HSE run on CoC6H2O4N2·4H2O [P-1, no. 2] finished: computed E_gap = 3.13 eV
r²SCAN run on CaMgTe2 [R-3m, no. 166] finished: computed E_gap = 2.20 eV
r²SCAN run on Ag2Mo3Te3O16 [C2] finished: computed E_gap = 2.18 eV [experiment: band gap 2.85 eV]
HSE run on B4CrTb [Pbam, no. 55] (remark: 4f levels left out) finished: computed E_gap = 0.00 eV
r²SCAN run on Ba3Rh [Immm, no. 71] finished: computed E_gap = 0.00 eV
HSE run on Cd2CuGaSe4 [I-42m, no. 121] finished: computed E_gap = 1.32 eV
r²SCAN run on Ag2Ta [P6/mmm, no. 191] finished: computed E_gap = 0.00 eV
HSE run on CsSbSnTe3 [P21/m, no. 11] finished: computed E_gap = 1.09 eV
HSE run on BaCuSb [P63/mmc, no. 194] (remark: without spin-orbit coupling) finished: computed E_gap = 0.17 eV
HSE run on lanthanum metaborate [C2/c, no. 15] finished: computed E_gap = 7.34 eV
r²SCAN run on Ti3MoRh [Cmcm] finished: computed E_gap = 0.00 eV
HSE run on antiperovskite Mg3NP finished: computed E_gap = 2.50 eV
HSE run on CuGaSTe [Cc, no. 9] finished: computed E_gap = 1.69 eV
HSE run on O8Pb3Sr2 [C2/m, no. 12] finished: computed E_gap = 2.45 eV
HSE run on BeHg2Te3 [Imm2, no. 44] finished: computed E_gap = 0.93 eV
HSE run on SnS2 [Fd-3m] finished: computed E_gap = 2.15 eV [experiment: SnS2 (P-3m1): band gap 2.31 eV]
r2SCAN+U run on mercury(I) tungstate [C2/c, no. 15] finished: computed E_gap = 2.19 eV
HSE run on B3Ca3GaO9 [R-3, no. 148] finished: computed E_gap = 6.56 eV
GW (G₀W₀@HSE06) run on Al3Ba3N5 [P-1, no. 2] finished: computed E_gap = 3.37 eV
r²SCAN run on Fe14AlGe [Cmmm] finished: computed E_gap = 0.00 eV
HSE run on zircon-type gadolinium orthovanadate finished: computed E_gap = 4.52 eV
r²SCAN run on SbSc4Te3 [P63/mmc, no. 194] finished: computed E_gap = 0.00 eV
HSE run on La3PN5 [P-1] finished: computed E_gap = 1.41 eV
r²SCAN run on AgCo2La2 [P4/mbm, no. 127] finished: computed E_gap = 0.00 eV